DFT results

Sc3In3Ga2N8 (P2/m), -1.2% biaxial strain in the (010) plane by r2SCAN+D3(BJ)+SOC => volume 11 Å³ per atom
Si3CSn2 (Imm2), +0.75% isotropic strain within the (100) plane by HSE03 => volume 21 Å³ per atom
Ga5Al3N6As2 (P3m1) by r²SCAN => volume 13 Å³ per atom
famatinite Cu3SbS4 (I-42m), -2% uniaxial strain along [100] by r2SCAN+D3(BJ)+SOC => volume 19 Å³ per atom [expt.: unstrained Cu3SbS4 (I-42m): volume 19.49 Å³/atom (diffraction)]
Sn2Ge9C (P3m1) by HSE => volume 23 Å³ per atom
Tl2SiCl6 (Fm-3m) by N12 => volume 26 Å³ per atom
TaTiV2N4 (Pmm2) by r²SCAN => volume 9 Å³ per atom
Zn4HgS5 (R3m) by BLYP => volume 23 Å³ per atom
CaGaN (P4_2/mmc) by SCAN+rVV10 => volume 17 Å³ per atom [expt.: CaGaN (P4/nmm): volume 16.05 Å³/atom (diffraction)]
zinc-blende BP (F-43m) by AM05 => volume 12 Å³ per atom [expt.: volume 11.77 Å³/atom (diffraction)]
Ba2Ni2In (R-3m), P = 1 GPa by r²SCAN => volume 32 Å³ per atom
WPt2Cu (P4/mmm), -1.5% isotropic strain within the (100) plane by r²SCAN => volume 14 Å³ per atom